{"compound": "S2Si", "space_group": "Pa-3, #205", "method": "RPA@r2SCAN", "formation energy [eV per atom]": -0.33, "expt.": "S2Si (Ibam): formation enthalpy = -250 kJ/mol (298 K, thermochemical tables)"}
{"compound": "VMnPt4Al2", "space_group": "P4mm", "system": "+2.25% shear strain between [100] and [001]", "method": "HSE06", "density of states within about 0.4 eV of the Fermi level [states/eV per atom]": 0.236, "largest spin moment on one atom [μB]": 4.239}
{"compound": "Al4As4GaP", "space_group": "R3m, #160", "system": "fixed InAl4PAs4 cell", "method": "r2SCAN", "mean electron effective mass [electron masses]": 0.12}
{"compound": "AuInS2", "space_group": "P42/m, #84", "method": "TASK", "mean electron effective mass [electron masses]": 1.21}
{"compound": "CsH2Rb", "space_group": "P4/mmm, #123", "system": "-2.4% equibiaxial strain in (110)", "method": "PBEsol+D3(BJ)", "energy relative to the unstrained cell [meV/atom]": 3.499, "mean in-plane stress, positive in tension [GPa]": -1.104}
{"compound": "Pb2SSn2Te3", "space_group": "Pmmm, #47", "method": "TASK", "computed smallest direct gap [eV]": 0.368}
{"compound": "GeMgO2", "space_group": "Cm, #8", "method": "rev-vdW-DF2", "remark": "doubtful: it relaxed to a cell whose proportions differ from the given one's by over 8%", "mean electron effective mass [electron masses]": 0.62}
{"compound": "AgBN4Si4", "space_group": "P-43m, #215", "method": "BLYP", "lowest optical phonon at the zone centre (negative if imaginary) [cm⁻¹]": -28.10}
{"compound": "LiBi2NbO6", "space_group": "R3", "system": "R3 order with 40% unlike pairs", "method": "HSE06", "remark": "doubtful: a label or description may not fit the structure that was computed", "computed band gap [eV]": 3.40}
{"compound": "C5H8O3S2", "space_group": "P21/c", "method": "r2SCAN+D3(BJ)", "volume [Å³ per atom]": 10.8, "expt.": "volume = 11.37 Å³/atom (150 K, diffraction)"}
{"compound": "A15 Mo3Si", "space_group": "Pm-3n", "method": "WC", "formation energy [eV per atom]": -0.35, "expt.": "formation enthalpy = -125.2 kJ/mol (298 K, combustion calorimetry)"}
{"compound": "Ni3In", "space_group": "Pm-3m", "method": "HISS", "volume [Å³ per atom]": 12.8}
{"compound": "Au6InSb", "space_group": "Pmm2, #25", "system": "under uniaxial strain of +3% in the [100] direction", "method": "HSE06", "remark": "doubtful: the k-mesh, or the interpolation on it, may be too coarse", "density of states within about 0.2 eV of the Fermi level [states/eV per atom]": 0.263}
{"compound": "InBi", "space_group": "P4/mmm", "system": "at 1 GPa", "method": "LDA", "computed band gap [eV]": 0.00}
{"compound": "rhombohedral BaTiO3", "space_group": "R3m", "method": "QSGW", "computed smallest direct gap [eV]": 5.298, "expt.": "BaTiO3 (tetragonal, P4mm): smallest direct gap = 3.13 eV (single crystal, 298 K, from k^2 extrapolation, optical absorption edge)"}
{"compound": "GeH6Zn", "space_group": "R-3, #148", "method": "rMS-RPBEl", "density of states within about 0.2 eV of the Fermi level [states/eV per atom]": 0.117}
{"compound": "Ag3Cu4Ni", "space_group": "P2/m, #10", "method": "EAM (force field)", "volume [Å³ per atom]": 14.2}
{"compound": "AsGa4PSb2", "space_group": "Amm2, #38", "system": "at a pressure of 1 GPa", "method": "TM", "remark": "doubtful: the cell isn't fully relaxed", "volume [Å³ per atom]": 24.2}
{"compound": "NiPtSi2Ti2", "space_group": "R3m, #160", "system": "under uniaxial strain of -1.2% in the [11-20] direction", "method": "SCAN+rVV10", "energy relative to the unstrained cell [meV/atom]": 1.596, "uniaxial stress, positive in tension [GPa]": -2.897}
{"compound": "AuNb3", "space_group": "Pm-3n, #223", "system": "under uniaxial strain of +0.75% in the [001] direction", "method": "PBEsol+DMFT", "largest lasting moment of a d shell in the paramagnet [μB]": 0.210, "largest instantaneous moment of a d shell [μB]": 1.757, "mass enhancement of the quasiparticles": 1.164}
{"compound": "C18H10Cl2O2S2", "space_group": "P-1, #2", "system": "at a pressure of 1.5 GPa", "method": "GW (G₀W₀@HSE06)", "computed band gap [eV]": 3.00, "expt.": "C18H10Cl2O2S2 (P-1) at ambient pressure: optical gap = 2.08 eV (295 K, optical spectroscopy)"}
{"compound": "Cd3Sn2S3Te2", "space_group": "R3m", "method": "r2SCAN", "density of states within about 0.2 eV of the Fermi level [states/eV per atom]": 0.070}
{"compound": "C4H4FN3O", "space_group": "P21/c, #14", "system": "at a pressure of 6 GPa", "method": "rVV10", "remark": "doubtful: the cell isn't fully relaxed", "mean electron effective mass [electron masses]": 2.79}
{"compound": "Al2Mn2NiTi2V", "space_group": "P-4m2, #115", "method": "PET-OMat-S (machine-learned potential)", "remark": "doubtful: it relaxed to a cell whose proportions differ from the given one's by over 8%", "volume [Å³ per atom]": 13.5}
{"compound": "BiFe2F9", "space_group": "P321", "method": "PBEsol", "remark": "not the ground state", "formation energy [eV per atom]": -2.18}
{"compound": "Ca5Cd2", "space_group": "C2/c, #15", "method": "PBEsol", "computed band gap [eV]": 0.00}
{"compound": "CuZn2P2O8", "space_group": "P-1", "system": "-1.2% biaxial strain in the (100) plane", "method": "PBEsol", "net magnetic moment [μB per atom]": 0.08}
{"compound": "BaCa3O4", "space_group": "Cmmm", "method": "PBEsol", "bulk modulus [GPa]": 101}
{"compound": "Al2PdPt3Y2", "space_group": "P3m1, #156", "system": "under uniaxial strain of -1% in the [0001] direction", "method": "HSE06", "density of states within about 0.2 eV of the Fermi level [states/eV per atom]": 0.450}
{"compound": "Pt8Sn", "space_group": "I4/mmm", "system": "+1.6% biaxial strain in the (110) plane", "method": "r2SCAN", "lattice constant a [Å]": 8.393, "lattice constant c [Å]": 4.059, "density [g/cm³]": 19.52, "mean distance to the nearest neighbour [Å]": 2.793, "shortest distance from Sn to its first shell of neighbours [Å]": 2.796, "longest distance from Sn to its first shell of neighbours [Å]": 2.867}
{"compound": "C6H10ClNPbS2", "space_group": "P-1, #2", "method": "vdW-DF3-opt1", "remark": "doubtful", "hole mass (harmonic mean over directions) [m_e]": 2.846}
{"compound": "SnSi4C5", "space_group": "P3m1", "method": "HLE17", "hole mass (harmonic mean over directions) [m_e]": 0.613}